formula	symmetry	system	functional	remark	result	experiment
Si6C5Ge	P1	N substituting for C (site 3 of 5), 1 in 10	PET-OMAD-S (machine-learned potential)	-	substitution energy E_sub -0.2 eV	-
rhombohedral ordered Ge0.375Si0.625	#160	neutral germanium vacancy (site 3 of 3), 32-atom cell	GFN1-xTB (tight binding)	-	calculated E_gap (HOMO-LUMO) 0.000 eV	-
tetragonal ordered K0.8Na0.2Cl	#87	neutral potassium vacancy, 30-atom cell, from the pure elements	DFT (PBEsol)	-	formation energy E_f 5.3 eV	-
orthorhombic TiTaO4	#65	(0 1 0) face, 6.8 Å film	DFT (PBE)	-	⟨dNN⟩ 1.956 angstrom; distance between the top and bottom atomic planes of the slab 6.288 angstrom; shortest interatomic distance d_min 1.917 angstrom	-
hexagonal WV2C3	#190	-	DFT (PBEsol)	-	lattice parameter along the a axis 4.919 angstrom; c lattice constant 5.442 angstrom; density ρ 9.369 g/cm³; ⟨dNN⟩ 2.126 angstrom; average bond length from W to its 6 closest atoms 2.136 angstrom	-
alpha-lithium gallate	-	(11-20) face, 8.7 Å film	DFT (PBEsol)	-	CBM depth below vacuum 3.3 eV	-
trigonal ordered Sn0.5Si0.5C	#156	gallium incorporated on the silicon sublattice (site 4 of 4), 8.33% Ga	DFT (PBE)	doubtful	total spin magnetic moment of the cell 0.224 μ_B; maximum site-projected spin moment 0.015 μ_B	-
A15 Nb3Sb	-	-	AM05	-	DOS within ~0.4 eV of EF 0.725 states/eV per atom	-
cubic indium nitride	#216	(1 1 0) face, 14.1 Å film	DFT (PBEsol)	-	surface energy per unit area 1.5 J/m²	-
monoclinic Ta2ScLaO8	#8	-	optB88-vdW	-	formation energy from the elements -3.6 eV/atom	-
monoclinic ordered Mg0.5Zn0.5O	#8	(0 1 0) face, 8.2 Å film	DFT-LDA	-	CBM depth below vacuum 3.5 eV	-
rhombohedral ZnCdSSe	#160	(11-20) face, 6.0 Å film	HSE06@PBE	-	calculated Eg^dir 2.778 eV	Cd0.5Zn0.5S0.5Se0.5 (wurtzite, P63mc): band gap 2.45 eV (film, 300 K, optical transmission)
CsAlBr4	Pnma	-	PET-OMAD-S (machine-learned potential)	-	formation energy from the elements -1.6 eV/atom	-
hexagonal tungsten mononitride	#194	-	DFT (PBEsol)	-	DOS within ~0.4 eV of EF 0.406 states/eV per atom	-
orthorhombic indium monosulfide	#58	(0 1 0) face, 10.7 Å film	DFT-LDA	-	calculated E_gap 0.0 eV	bulk InS (orthorhombic, Pnnm): band gap 2.07 eV (4.2 K)
TaNbN	P4/nmm	-	PET-MAD-S 1.6 (machine-learned potential)	-	lowest zone-center optical phonon frequency (negative if imaginary) 106.1 cm⁻¹	-